Calculated properties

Crystal & Space group & Case & Method & Remark & Highest zone-center phonon frequency [cm⁻¹] & measured \\
\hline
zirconium sulfide (Zr$_{2}$S) & P-3m1, #164 & - & GFN1-xTB (tight binding) & without LO-TO splitting & 160 & - \\
GaNbO4 & F-43m & +1.5% uniaxial strain along [110], other dimensions held & r2SCAN meta-GGA & without LO-TO splitting & 1009 & - \\
Al-Rh-Pd-Zn compound AlRhPdZn & F-43m, #216 & - & DFT (PBEsol) & without LO-TO splitting & 285 & - \\
BiSbO$_{4}$ & Cm, #8 & - & r2SCAN+D3(BJ) & without LO-TO splitting & 807 & BiSbO4 (C2/c): highest zone-centre phonon 783 cm⁻¹ (powder, Raman) \\